Calculated properties

| compound | symmetry | case | theory | remark | result | measured |
|---|---|---|---|---|---|---|
| Al1 Ti2 | I4/mcm | - | PET-MAD-S 1.6 (machine-learned potential) | - | mean atomic volume 17 Å3/atom | - |
| tiemannite (HgSe) | - | uniaxial strain ε = -0.5% along [111] | N12 | - | mean atomic volume 30 Å3/atom | unstrained HgSe (F-43m): volume = 28.07 Å³/atom (diffraction) |
| ordered Rb0.5K0.5Te0.5Se0.5 | P3m1 | - | LDA | - | mean atomic volume 36 Å3/atom | - |
| ordered Rb0.5Na0.5ZnAs | P-3m1 | - | r²SCAN | - | a 4.195 Å; c lattice constant 9.745 Å; mass per unit volume 4.350 g/cm^3; average nearest-neighbor distance 2.753 Å | - |
| Sn3Pb2Si3 | Amm2 | - | HISS | - | DOS within ~0.2 eV of EF 0.034 states/eV per atom | - |
| Hf2 In1 S1 | R3m | - | PBEsol | - | elastic stiffness c13 108.4 GPa; elastic stiffness c33 176.7 GPa; elastic stiffness c44 84.19 GPa; direction-averaged ωp 3.816 eV; Drude ħω_p (ab-plane component) 4.363 eV; Drude ħω_p (c-axis component) 2.369 eV | - |
| kesterite Cu2ZnSnS4 | - | - | HSE06 | without LO-TO splitting | highest phonon wavenumber at q = 0 (without LO–TO splitting) 354 cm-1 | highest zone-centre phonon = 352 cm⁻¹ (single crystal, polarised Raman scattering) |
| Cu1 Mg2 Ni1 | Fm-3m | - | vdW-DF-C09 | - | heat of formation -0.1 eV per atom | - |
| Mg4 Ni1 Tl1 | I422 | - | PET-OMat-S (machine-learned potential) | - | polycrystalline shear modulus in the Voigt-Reuss-Hill approximation 16.47 GPa; isotropic Young's modulus in the Voigt–Reuss–Hill (VRH) scheme 44.78 GPa; elastic stiffness c11 63.65 GPa; elastic stiffness c12 54.30 GPa; elastic stiffness c13 30.99 GPa; elastic stiffness c33 121.7 GPa | - |
| RbSnH | P21/m | on the lattice of KSnH | HSE06 | - | calculated energy band gap 1.0 eV | - |
| ordered ZrTaSi0.5Ge0.5 | Imma | +1% biaxial strain parallel to (001) | r²SCAN+SOC | - | calculated energy band gap 0.0 eV | - |
| AuGeAs2 | C2/m | - | PBEsol | - | softest optical mode frequency at q = 0 (negative if unstable) 53.67 cm-1 | - |
| Ag1 Ga1 Pd1 Pt1 | I4/mmm | - | HISS | without LO-TO splitting | highest phonon wavenumber at q = 0 (without LO–TO splitting) 228 cm-1 | - |
| Ba2CaRuO6 | I4/m | - | HSE06 | not the ground state; doubtful | calculated energy band gap 0.5 eV | - |
| Al2 As3 In3 N2 | R3m | - | r²SCAN+SOC | - | calculated energy band gap 0.0 eV | - |
| S5 Ta2 | C2/m | - | HSE06 | doubtful: it includes the strain energy of another functional's geometry | heat of formation -0.7 eV per atom | - |